First-principles data

At the MACE-MPA-0+D3(BJ) (machine-learned potential) level, Ba2YGaS5 (Cmc21) (-0.5% biaxial strain in the (010) plane) shows a volume per atom of 25.9 Å^3/atom.

At the PBEsol level, tetragonal Pd2BaSb2 (P4/mmm, No. 123) (in the unit cell of BaPd2As2) shows a lowest Γ-point phonon frequency excluding acoustic modes (imaginary reported as negative) of 66.02 cm⁻¹.

At the PBE+D3(BJ)+SOC level, hexagonal PbMg (P-6m2, No. 187) shows a DOS within ~0.2 eV of EF of 0.466 states/eV per atom.

According to rVV10, orthorhombic ordered W0.5Mo0.5Te2 (Pmmn, No. 59) (uniaxial strain ∥ [001]: -1.5%) has a volume per atom of 26.4 Å^3/atom.

According to PET-OMat-S (machine-learned potential), hexagonal VZr7 (P-6m2, No. 187) (remark: without LO-TO splitting) has a highest-frequency Γ mode without LO–TO splitting of 228 cm⁻¹.

At the r²SCAN level, trigonal In9MgLa2 (P-3m1, No. 164) ((0001) in-plane biaxial strain of -1.5%) shows an a-axis lattice constant of 6.538 Å, a c lattice constant of 8.363 Å, a ρ of 7.163 g cm⁻³, a ⟨dNN⟩ of 3.240 Å, a d_min(La–first shell) of 3.275 Å and a distance from La to its farthest first-shell neighbor of 3.429 Å.

According to r²SCAN, orthorhombic ZnCdSSe (Pmm2, No. 25) has a calculated Eg^dir of 1.462 eV. Measurements on Cd0.5Zn0.5S0.5Se0.5 (wurtzite, P63mc) find a band gap of 2.45 eV (film, 300 K, optical transmission).

At the GW (G0W0@PBE) level, tetragonal Pb2ZrTiO6 (PZT 50/50) (P4mm, No. 99) (uniaxial strain ∥ [110]: -3%) shows a calculated Eg^dir of 3.642 eV.